In2Al4As5Bi (space group P3m1) / r²SCAN / average volume per atom 26.1 Å3/atom
Co2Ag2Cu3 (space group Cm) / HSEsol / calculated VBM–CBM gap 0.00 eV
tetragonal RbLi2CrO4 (space group I-42m), FM spin arrangement / r²SCAN / net magnetic moment μ 0.12 μB/atom
trigonal GeSi5 (space group P-3m1), under uniaxial strain of +2% in the [0001] direction, other dimensions fixed / GGA-PBEsol / E(ε) − E(0) 4.628 meV atom⁻¹ / uniaxial stress σ (positive in tension) 3.584 GPa
Sn3Te2Se (space group R32) / HSE / average volume per atom 30.1 Å3/atom
orthorhombic SrZn2O3 (space group Immm) / HSE / calculated VBM–CBM gap 2.97 eV
ZnBeSeTe (space group P3m1) / DD-r2SCANH / calculated Eg (direct) 2.337 eV
cubic HfMnIrGe (space group F-43m) / HISS / average volume per atom 14.5 Å3/atom
tetragonal CaTiO3 / GGA-PBEsol / average volume per atom 11.1 Å3/atom [lab value: volume = 11.76 Å³/atom (298 K, diffraction)]
tetragonal LaPd2GeSb (space group P4/nmm) / DFT-LDA / density of states within about 0.2 eV of the Fermi energy 0.437 states/eV per atom
tetragonal ZrPt6Cu (space group P4/mmm) / r²SCAN / lattice parameter a 3.961 Å / c lattice constant 7.840 Å / ρ_calc 17.89 g/cm^3 / nearest-neighbor distance averaged over all atoms 2.762 Å / minimum distance from Cu to its nearest neighbors 2.748 Å / d_max from Cu to its first coordination shell 2.801 Å
tetragonal Mn2Pd3Al (space group P4mm), alternating spin-up and spin-down (001) planes / MS-PBEl / density of states within about 0.4 eV of the Fermi energy 0.426 states/eV per atom / spin polarisation near the Fermi level 4.61 % / largest atomic spin magnetic moment 3.994 μB
tetragonal Rb3MnO4 (space group I-42m), at p = 0.5 GPa / DD-r2SCANH / calculated VBM–CBM gap 5.67 eV
tetragonal Zn3Hg2S4Se (space group I-4m2) / GGA-PBEsol / electron effective mass 0.06 m_0
orthorhombic CaVS3 (space group Cmc2_1) / SevenNet-0 (machine-learned potential) (remark: without LO-TO splitting) / ω_max(Γ) 397 cm-1
rhombohedral SnB2MoO6 (space group R-3) / GGA-PBEsol / net magnetic moment μ 0.20 μB/atom
Ir2Pb5 (space group C2/c) / r²SCAN / bulk modulus B0 81 GPa
InGa3N2As2 (space group R3m) / BEEF-vdW / average volume per atom 18.9 Å3/atom
trigonal HfZr3Si2C6 (space group P3m1) / ωB97X / calculated Eg (direct) 5.519 eV
tetragonal Pd5Au2Cu (space group I4/mmm), +1.5% strain applied along the [100] axis / SevenNet-0 (machine-learned potential) / average volume per atom 15.7 Å3/atom
B-Ta2O5 / GW (G0W0 from HSE06) / calculated Eg (direct) 5.294 eV [lab value: Ta2O5 (Amm2): band gap = 4.0 eV (powder, diffuse reflectance)]
Y5Ga3N8 (space group C222), on the lattice of Sc5Ga3N8 / TASK / threshold energy for strong absorption (10 per micrometer) 3.193 eV / optical reflectance for 589 nm light 22.87 % / refractive index n (λ = 589 nm) 2.820 / k at 589 nm 0.179 / refractive index n (λ = 193 nm) 2.550 / k at 193 nm 1.111
tetragonal ordered AgBr0.5I0.5 (space group P4/mmm), in the Na2BrI lattice / GGA-PBEsol / calculated Eg (direct) 1.942 eV
tetragonal Ti5MoCo4 (space group P4/mmm), +1.5% isotropic strain within the (001) plane / GGA-PBEsol / density of states within about 0.2 eV of the Fermi energy 1.022 states/eV per atom / E(ε) − E(0) 5.734 meV atom⁻¹ / mean in-plane normal stress in the tension-positive convention 5.063 GPa